DFT results

DFT (r2SCAN) gives wurtzite BP a magnetic moment of 0.00 μB per atom. r2SCANh gives α-ZnP2O6 (space group C2/c) a magnetic moment of 0.00 μB per atom. DFT (r2SCAN) gives Ga3CoY4 (space group Pmm2) a magnetic moment of 0.13 μB per atom. hybrid DFT (HSE06) gives LiSrLaF6 (space group P3) a magnetic moment of 0.00 μB per atom. r2SCAN+rVV10 gives Y4TeS2 (space group R-3m) a magnetic moment of 0.00 μB per atom. In experiments on Co0.75Mn0.25B (alloy, Pnma), the saturation moment per atom is 0.2646 μB (VSM). DFT (r2SCAN) gives MnCo3B4 (space group Pm) a magnetic moment of 0.28 μB per atom. DFT (r2SCAN) predicts that NaGeTe2 (space group P-1) has a magnetic moment of 0.00 μB per atom. DFT (r2SCAN) gives Ag2Ca3Li5 (space group P4/mbm) a magnetic moment of 0.00 μB per atom. r2SCAN+rVV10 gives Nb2SrRbO6 (space group P4/mmm) a magnetic moment of 0.00 μB per atom. r2SCAN+rVV10 gives Ga2CuAsSe2 (space group I-4m2) a magnetic moment of 0.00 μB per atom. hybrid DFT (HSE06) gives Ga2Mg2Te2S3 (space group P-3m1) a magnetic moment of 0.00 μB per atom. r2SCAN+U predicts that CoY2BaO5 (space group P21/c) has a magnetic moment of 0.00 μB per atom. DFT (r2SCAN) gives Hg2GeSe4 (space group I-4) a magnetic moment of 0.00 μB per atom. r2SCAN+U gives pyroxene-type FeGeO3 a magnetic moment of 0.00 μB per atom. r2SCAN+rVV10 predicts that InAs (space group P42/mnm) has a magnetic moment of 0.00 μB per atom. r2SCAN+rVV10 gives Nb2TiZnO8 (space group P2) a magnetic moment of 0.00 μB per atom.